Computed values

Crystal & Symmetry & System & Method & Calculated band gap Eg [eV] & measured \\
\hline
cubic Ge3N4 & I-43d, cubic & - & HSE06@PBE & 3.32 & - \\
trigonal InB5P2Sb4 & P3m1, trigonal & on the lattice of InB5As2Sb4 & MS2 & 0.00 & - \\
Ba2ZrTiO6 & P4mm & started as Cm & GW (G0W0 from PBE) & 3.92 & Ba2ZrTiO6 (alloy, Pm-3m): band gap = 3.3 eV (diffuse reflectance) \\
orthorhombic Li2SrCdSb2 & Pmc2_1, orthorhombic & - & HSE06+D3(BJ) & 1.06 & - \\
tetragonal CaHf2W2S6 & P4/mmm, tetragonal & at 5 GPa & PBEsol & 0.00 & - \\
orthorhombic Ca2BiNbO6 & Pmm2, orthorhombic & - & rVV10 & 1.45 & - \\
monoclinic SnGeSi4N8 & Pm, monoclinic & +3% uniaxial strain along [001], other dimensions held & HSE06@PBE & 3.93 & - \\
ilmenite-type MgSnO3 & R-3 & - & r2SCAN+D3(BJ) & 3.60 & MgSnO3 (phase not stated): optical gap = 3.38 eV (film, direct allowed, spray-deposited from 1:1 Mg:Sn solution, annealed at 500 C, Tauc plot) \\
SiGe & R-3m & +1.5% uniaxial strain along [0001], other dimensions held & HSE06@PBE & 0.89 & Si0.5Ge0.5 (alloy, amorphous): optical gap = 1.45 eV (film, hydrogenated a-Si,Ge:H, about 50 at.% Ge, glow discharge, Tauc plot) \\
tetragonal HfTiSi2O8 & I-4m2, tetragonal & +2.4% biaxial strain in the (001) plane & GW (G0W0 from PBEsol) & 4.28 & - \\
tetragonal BaCaHfZrO6 & I-4, tetragonal & - & PBEsol & 3.88 & - \\
orthorhombic TaV2CN2 & Amm2, orthorhombic & -0.8% biaxial strain in the (001) plane & LDA & 0.00 & - \\
rhombohedral B4C2Ge & R3m, rhombohedral & at 3 GPa & r2SCAN & 0.00 & - \\
MgAgAs-type LuNiSb & - & - & r2SCAN & 0.31 & - \\
tetragonal AlNbO4 & P-4m2, tetragonal & - & optB88-vdW & 2.20 & - \\
tetragonal YSc2InN4 & I4/mmm, tetragonal & - & PBE0 & 2.30 & - \\
monoclinic AlB2N3 & Cm, monoclinic & -2.4% biaxial strain in the (001) plane & HSE06@PBE & 4.46 & - \\
orthorhombic Ag2Na2Cl3Br & Pmm2, orthorhombic & - & PBE0@PBE & 4.42 & - \\
tetragonal KInF4 & I-4m2, tetragonal & on the lattice of KGaF4 & HSE03 & 5.92 & - \\
hexagonal SrAuBi & P6_3/mmc, hexagonal & -1% biaxial strain in the (10-10) plane & HSE06 & 0.00 & - \\
tetragonal Sr2HfZrO6 & P4/mmm, tetragonal & at 5 GPa & HSE06@PBE & 5.43 & - \\
Ge3SSeTe & Cm & - & PBE0@PBE & 1.46 & - \\
monoclinic PbTeO3 & P2_1/m, monoclinic & +2% uniaxial strain along [010], other dimensions held & HSE06@PBE & 3.48 & - \\
cubic PtAg4 & Im-3m, cubic & - & revTPSS & 0.00 & - \\
hexagonal Zn2SbI & P-6m2, hexagonal & at 0.5 GPa & PBE & 0.00 & - \\
rhombohedral B6N5Sb & R32, rhombohedral & - & PBE0@PBE & 2.22 & - \\
cubic Pr2CdTiO6 & Fm-3m, cubic & - & PBE & 0.00 & - \\
hexagonal AlN & P6_3/mmc, hexagonal & - & HSE06 & 2.88 & AlN (hexagonal, P63mc): band gap = 6.28 eV (0 K) \\
trigonal MgCdZn2O4 & P3m1, trigonal & P3m1 order with 20% unlike pairs & LDA & 0.41 & - \\
tetragonal ordered Sn0.5Ge0.5C3 & P-42m, tetragonal & - & r2SCAN & 1.09 & - \\
SnSi5 & Imm2 & - & PBE0@PBE & 1.49 & - \\
trigonal ordered MoSe0.25Te1.75 & P3m1, trigonal & -0.5% uniaxial strain along [1-100] & HSE06@PBE & 0.89 & - \\